Computed values

Q: What does AM05 give for ordered Na0.5Li0.5AsSe2 [Cm] (m/n superlattice, m = 1, n = 1)?
A: The electron effective mass is 0.12 electron masses.

Task: estimate the r²SCAN result for ordered In0.5Ga0.5Sb [P3m1] (m/n superlattice, m = 1, n = 1).
Answer: density 5.543 g/cm³, mean distance to the nearest neighbour 2.710 Å, lattice constant a 4.474 Å, lattice constant c 7.398 Å, mean distance from In to its 4 nearest neighbours 2.801 Å and mean distance from Ga to its 4 nearest neighbours 2.704 Å

Task: estimate the rSCAN result for a sheet of CrPI (two layers, parallel, P over a hollow).
Answer: theoretical band gap 0.0 eV

Task: estimate the r2SCAN+D3(BJ) result for a 2D slab of tin disulfide (double layer, interlayer rotation 180°, S at the Sn top site).
Answer: theoretical smallest direct gap 1.995 eV

Task: estimate the r²SCAN result for K2SeBr6 [Fm-3m].
Answer: volume 32 Å³ per atom
As measured, it has a volume of 30.91 Å³/atom (diffraction).

Q: What does PBE give for Be2YNbSiGe [P-3m1] (2 + 2 superlattice)?
A: The formation energy is -0.5 eV per atom.

Q: What does LDA give for a 2D slab of PbSrPI (double layer, interlayer rotation 180°, Pb at the P top site) (remark: doubtful)?
A: The work function is 6.1 eV.

Task: estimate the HSE03 result for a 2D slab of Ge2SbScSe5.
Answer: theoretical smallest direct gap 0.934 eV

Task: estimate the vdW-DF-cx result for WSiC2 [P63mc].
Answer: density of states within about 0.4 eV of the Fermi level 0.454 states/eV per atom

Q: What does PBEsol give for CeLaBr6 [P-6]?
A: The magnetic moment is 0.1 μB per atom.

Task: estimate the MS2 result for Zr2Hf2CN3 [Cm] (m/n superlattice, m = 4, n = 4) (remark: doubtful: it includes the strain energy of another functional's geometry).
Answer: formation energy -1.7 eV per atom

Task: estimate the r²SCAN result for AgNaCl2 [P4/mmm] (m/n superlattice, m = 1, n = 1).
Answer: mean electronic relative permittivity 3.531 and long-wavelength refractive index (mean over directions) 1.879

Task: estimate the Stillinger-Weber (force field) result for ordered Cd0.25Hg0.25Zn0.5S [P3m1] (m/n superlattice, m = 1, n = 1).
Answer: shear modulus (Hill average) 32.58 GPa, Young's modulus (Hill average) 86.39 GPa, elastic constant C11 133.8 GPa, elastic constant C12 59.48 GPa, elastic constant C13 56.36 GPa and elastic constant C33 132.1 GPa

Task: estimate the AM05 result for NbTiHfN3 [P3m1].
Answer: density of states within about 0.4 eV of the Fermi level 0.374 states/eV per atom

Task: estimate the WC result for ordered Zn0.5Cd0.5Se0.5Te0.5 [Pmm2] (m/n superlattice, m = 1, n = 1).
Answer: hole mass (harmonic mean over directions) 0.138 m_e

Task: estimate the PET-OMat-S (machine-learned potential) result for CoNi2Cu [P3m1].
Answer: shear modulus (Hill average) 75.47 GPa, Young's modulus (Hill average) 199.6 GPa, elastic constant C11 309.7 GPa, elastic constant C12 149.4 GPa, elastic constant C13 108.8 GPa and elastic constant C33 332.3 GPa